Calculated properties

## PbSnSr₂Si (space group #6), (010) plane strained biaxially by +2.4%
HSE12s results
lowest zone-centre optic mode frequency (negative when imaginary): 49.86 cm^-1

## Al₃InP₃As (space group #25)
TM results
computed energy band gap: 1.35 eV

## Al₂Sc₆NO (space group #225)
DFT (r2SCAN) results
electronic DOS in a window of about ±0.2 eV centered on the Fermi energy: 0.537 states/eV per atom

## SnCdNaTlS₄ (space group #82)
DFT (r2SCAN) results
volume per atom: 26.8 Å^3/atom

## Zn₅S₂Se₂Te (space group #160), (101̄0)-plane biaxial strain: +3%, cell clamped out of plane
DFT (PBEsol) results
computed energy band gap: 0.00 eV

## WMoGa₂O₈F₂ (space group #115), uniaxial strain ε = +1.6% along [100]
PET-OMat-S+D3(BJ) (machine-learned potential) results
lowest zone-centre optic mode frequency (negative when imaginary): 61.14 cm^-1

## Ni₅Ir (space group #65)
hybrid DFT (HSE06) results
remark: doubtful: the cell isn't fully relaxed
computed energy band gap: 0.00 eV

## ordered Ba₀.₈₇₅Ca₀.₁₂₅O (space group #187)
DFT (PBEsol) results
me*: 0.58 m_e

## Cd₂Pb₄Se₅Te (space group #164)
DFT (PBEsol) results
remark: doubtful: the gap is so narrow that the bands may be inverted
harmonic mean of the directional hole effective masses: 0.177 m_e

## perovskite LuLaO₃, uniaxial strain ε = +1% along [100]
DFT (r2SCAN) results
ε(0): 32.3
experimental value: unstrained LuLaO3 (perovskite, Pnma): static permittivity = 22 (single crystal)

## antiperovskite InSc₃N
OFR2 results
volume per atom: 17.4 Å^3/atom
experimental value: volume = 17.60 Å³/atom (diffraction)

## Mo₃Co (space group #71)
EAM (force field) results
Hill-averaged shear modulus GH: 90.79 GPa
isotropic Young's modulus in the Voigt–Reuss–Hill (VRH) scheme: 233.9 GPa
Poisson's ratio (Voigt–Reuss–Hill average): 0.288
longitudinal wave velocity of the polycrystalline aggregate: 5.633 km s⁻¹
isotropic aggregate VS: 3.072 km s⁻¹
ΘD (elastic): 414.0 K